First-principles data

When orthorhombic BaMn₃O₄ in Cmmm, orthorhombic is calculated with r2SCAN meta-GGA, the net magnetic moment is 1.47 μB/atom. When monoclinic MoTlOCl₄ in C2, monoclinic (+2% uniaxial strain parallel to [001]) is calculated with r²SCAN50, the net magnetic moment is 0.14 μB/atom. We ran DFT-LDA on rhombohedral PdNiF₆ in R3̄, rhombohedral (up-down-up-down spin configuration) and found that its net magnetic moment is 0.00 μB/atom. Measurements on PdNiF6 (LiSbF6 type, R-3) find a saturation moment per atom of 0.177 μB (4.2 K, magnetization vs 1/H). We ran DFT-LDA on orthorhombic MnPd₂ in Fmmm, orthorhombic and found that its net magnetic moment is 0.00 μB/atom. We ran DFT (PBEsol) on Rh4Ni3 in Cm and found that its net magnetic moment is 0.31 μB/atom. When tetragonal V₃As₂ in P4/m, tetragonal (-1.5% isotropic strain within the (110) plane) is calculated with DFT (PBEsol), the net magnetic moment is 0.13 μB/atom. We ran DFT (PBEsol) on rhombohedral AgNi₂IO₆ in R3, rhombohedral (remark: not the ground state; doubtful: the run may have ended in a false, metastable or unconverged electronic or spin state) and found that its net magnetic moment is 0.40 μB/atom. We ran mBEEF on CrSO4 in C2/c and found that its net magnetic moment is 0.67 μB/atom. When Fe₂AlB₂ MAB phase (+3.6% uniaxial strain parallel to [100]) is calculated with WC, the net magnetic moment is 0.50 μB/atom. Experiment gives unstrained Fe2AlB2 (Cmmm) a saturation moment per atom of 0.48 μB (2 K, saturation magnetisation). We ran r2SCAN meta-GGA on tetragonal Mn₄NiAl₅ in P4/mmm, tetragonal and found that its net magnetic moment is 1.00 μB/atom. As measured, Ni0.2Mn0.8Al (alloy, Pm-3m) has a saturation moment per atom of 0.62 μB (4 K, vibrating sample magnetometry). When cubic U₃Sb₄ in I4̄3d, cubic is calculated with HSE06 hybrid DFT, the net magnetic moment is 1.12 μB/atom. In the lab, it shows a saturation moment per atom of 0.686 μB (Th3P4 type). When orthorhombic TiWCo₅CuAl₄ in Pmmm, orthorhombic is calculated with optPBE-vdW, the net magnetic moment is 0.13 μB/atom. We ran r2SCAN meta-GGA on FePd4Co4 in C2/m and found that its net magnetic moment is 1.39 μB/atom. We ran r2SCAN meta-GGA on orthorhombic Cr₃Al₂B₂ in Cmmm, orthorhombic (-1% isotropic strain within the (001) plane) (remark: not the ground state) and found that its net magnetic moment is 0.54 μB/atom. We ran SOGGA on hexagonal Pd₃Ni₁₃ in P6̄m2, hexagonal (at 10 gigapascals) and found that its net magnetic moment is 0.55 μB/atom. We ran DFT (PBEsol) on trigonal W₃Co₄Ag in P3m1, trigonal (constrained to the Ti₃Co₄Ag lattice) and found that its net magnetic moment is 0.49 μB/atom. When cubic TiFeNiZn in F4̄3m, cubic (constrained to the TiFeNiAl lattice) is calculated with WC (remark: doubtful), the net magnetic moment is 0.00 μB/atom. When half-Heusler ErPdBi is calculated with r2SCAN meta-GGA, the net magnetic moment is 0.97 μB/atom. When rhombohedral Ir₂Co₅ in R3̄m, rhombohedral is calculated with r2SCAN meta-GGA, the net magnetic moment is 1.52 μB/atom. When tetragonal CuFeBi in P4/nmm, tetragonal is calculated with rVV10, the net magnetic moment is 0.81 μB/atom. We ran HSE06 hybrid DFT on monoclinic RuRhCo₄ in C2/m, monoclinic (remark: doubtful: the cells may be in different spin or electronic states, so their differences needn't come from the stated change) and found that its net magnetic moment is 1.80 μB/atom. We ran DFT (PBEsol) on tetragonal MnNi₂Al₃ in P4/mmm, tetragonal and found that its net magnetic moment is 0.00 μB/atom. When trigonal MgLaFe₂Sb₂ in P3̄m1, trigonal is calculated with r2SCAN meta-GGA, the net magnetic moment is 0.83 μB/atom. When orthorhombic CoPd₅ in Cmmm, orthorhombic (parallel spin alignment) is calculated with r2SCAN meta-GGA, the net magnetic moment is 0.66 μB/atom.